Simulation summary

Within r²SCAN+U, trigonal Fe2(PO4)(OH) in P31m, trigonal is found to have a density of 3.93 g/cm³ and an energy above competing phases of -12 meV/atom.
Within r²SCAN, NaCl-type cesium iodide is found to have a density of 3.65 g/cm³, an energy above competing phases of -262 meV/atom and a cohesive energy of 2.74 eV/atom. As measured, CsI (Pm-3m) has a density of 4.525 g/cm³ (single crystal, 298 K). As measured, CsI (bcc, Pm-3m) has a cohesive energy of 2.67 eV per atom.
Within r²SCAN, orthorhombic GdBiSc2O6 in Pmn21, orthorhombic is found to have a density of 7.16 g/cm³, an energy above competing phases of 28 meV/atom and a cohesive energy of 6.31 eV/atom.
Within GGA-PBE, cubic FLiBe in Fd-3m, cubic is found to have a shear modulus of 46 GPa and a Young's modulus of 114 GPa.
orthorhombic CrNi3B4 in Cmc21, orthorhombic was studied in r²SCAN, where its bulk modulus equals 258 GPa.
akimotoite (magnesium metasilicate) was studied in r²SCAN+U, where its volume equals 8.8 Å³ per atom. When MgSiO3 (R-3) is measured, the volume is 8.75 Å³/atom (diffraction).
Within r²SCAN, tetragonal CaFe4Ni8 in I4/mmm, tetragonal is found to have a formation energy of -0.08 eV per atom.
Within r²SCAN, orthorhombic rhodium oxyhydroxide in Pmn21, orthorhombic is found to have a formation energy of -1.03 eV per atom.
Within r²SCAN+U, tetragonal Cs2AgNiF6 in I4/mmm, tetragonal is found to have a density of 5.54 g/cm³ and an energy above competing phases of 15 meV/atom.
MnI2 in P-3m1 was studied in HSE06+D3, where its calculated band gap equals 3.61 eV. Measurements on MnI2 (P-3m1) find a band gap of 4.4 eV (film, 1 layer, scanning tunnelling microscopy and spectroscopy).
Within GGA-PBE, tetragonal Sc2VIr5B2 in P4/mbm, tetragonal is found to have a volume of 13.6 Å³ per atom. As measured, it has a volume of 13.45 Å³/atom (diffraction).
Within GGA-PBE, tetragonal TaNb4OsSi2 in I4/mcm, tetragonal is found to have a formation energy of -0.39 eV per atom.
trigonal GeTc2O6 in P-31m, trigonal was studied in HSE06, where its band gap by HSE06 equals 2.94 eV.
hexagonal Sr7Ca9Ni2 in P-6m2, hexagonal was studied in r²SCAN, where its density equals 2.31 g/cm³ and its cohesive energy equals 2.25 eV/atom.
cubic MoSBr in F-43m, cubic was studied in r²SCAN+rVV10, where its calculated gap's slope with the logarithm of the volume equals -1.87 eV, its gap's slope with pressure equals 29.1 meV per GPa and its calculated least direct gap's slope with the logarithm of the volume equals -1.67 eV.
Within r²SCAN, orthorhombic iron(III) fluoride in Cmmm, orthorhombic is found to have a density of 3.04 g/cm³, an energy above competing phases of 46 meV/atom and a cohesive energy of 4.40 eV/atom. Experimentally, FeF3 (R-3c) has a cohesive energy of 4.25 eV per atom (heats of formation). Experimentally, FeF3 (hexagonal) has a density of 3.52 g/cm³.
Mg2P3O6F7 in R32 was studied in GGA-PBE, where its calculated band gap equals 5.66 eV.
cubic potassium molybdate in Fd-3m, cubic (gap: HSE06) was studied in the Bethe-Salpeter equation (on r²SCAN's bands), where its binding energy of the lowest singlet exciton by the Bethe-Salpeter equation equals 3.171 eV, its height of the first bright exciton above the lowest singlet equals 303 meV, its total oscillator strength of the first bright exciton equals 0.65 per nm³, its best-polarised oscillator strength of the first bright exciton equals 0.6 per nm³ and its height of the lowest singlet exciton above the lowest triplet equals 488.4 meV.
Within r²SCAN+U fit to orders, mean field, tetragonal BiCoO3 in P4mm (transition: Néel) is found to have a mean-field Néel temperature by the fit to orders of 550 K.
Li3Ni2TaO6 in Fddd was studied in r²SCAN+U, where its magnetic moment equals 0.00 μB per atom.
Within r²SCAN, KFe2O4 in R-3 is found to have a density of 3.44 g/cm³, a cohesive energy of 4.67 eV/atom and a states at Fermi level of 0.214 per eV per atom.
Heusler Co2ZrSn in Fm-3m was studied in r²SCAN, where its formation energy equals -0.40 eV per atom.
Within r²SCAN, Li3PS4 in P63mc is found to have a formation energy of -1.05 eV per atom.
Within r²SCAN, NiAs-type PtSn is found to have a shear modulus of 48 GPa and a Young's modulus of 130 GPa.